| formula | space group | case | functional | result | experimental value |
|---|---|---|---|---|---|
| InSn | No. 187 | - | DFT (r2SCAN) | lattice constant a 3.322 Å; lattice constant c 5.590 Å; density 7.261 g/cm³; mean distance to the nearest neighbour 3.322 Å | - |
| CGeV2 | No. 194 | - | DFT (r2SCAN) | lattice constant a 3.001 Å; lattice constant c 12.04 Å; density 6.599 g/cm³; mean distance to the nearest neighbour 2.177 Å; shortest distance from V to its first shell of neighbours 2.035 Å; longest distance from V to its first shell of neighbours 2.035 Å | a = 3.003, c = 12.256 Å (powder XRD), density 6.49 g/cm³ (theoretical density from lattice parameters) |
| wurtzite cadmium selenide | - | - | DFT (r2SCAN) | lattice constant a 4.340 Å; lattice constant c 7.078 Å; density 5.505 g/cm³; mean distance to the nearest neighbour 2.655 Å; shortest distance from Se to its first shell of neighbours 2.655 Å; longest distance from Se to its first shell of neighbours 2.661 Å | a = 4.298, c = 7.002 Å (wurtzite, 298 K, X-ray diffraction), density 5.66 g/cm³ (cadmoselite, wurtzite type, X-ray density) |
| cuprous selenide | No. 224 | - | hybrid DFT (HSE06) | lattice constant a 5.244 Å; density 4.745 g/cm³; mean distance to the nearest neighbour 2.271 Å; mean distance from Se to its 4 nearest neighbours 2.271 Å | Cu2Se (berzelianite, Fm-3m): density 6.835 g/cm³ (X-ray) |
| Bi2In3 | No. 12 | - | DFT (r2SCAN) | lattice constant a 8.708 Å; lattice constant b 4.994 Å; lattice constant c 7.562 Å; density 7.700 g/cm³; mean distance to the nearest neighbour 3.149 Å; mean distance from Bi to its 7 nearest neighbours 3.206 Å | - |
| Al5CoSc | No. 123 | - | DFT (r2SCAN) | lattice constant a 4.102 Å; lattice constant c 6.631 Å; density 3.553 g/cm³; mean distance to the nearest neighbour 2.554 Å | - |
| Pb5Se4Te | No. 166 | under 8 GPa | DFT (r2SCAN) | lattice constant a 4.243 Å; lattice constant c 51.83 Å; density 9.120 g/cm³; mean distance to the nearest neighbour 2.983 Å; shortest distance from Pb to its first shell of neighbours 2.967 Å; longest distance from Pb to its first shell of neighbours 3.107 Å | - |
| MnP-type platinum monogermanide | No. 62 | - | DFT (r2SCAN) | lattice constant a 5.777 Å; lattice constant b 3.717 Å; lattice constant c 6.114 Å; density 13.54 g/cm³; mean distance to the nearest neighbour 2.482 Å; shortest distance from Pt to its first shell of neighbours 2.482 Å | a = 5.719, b = 3.697, c = 6.084 Å (diffraction, on the paper's own axes) |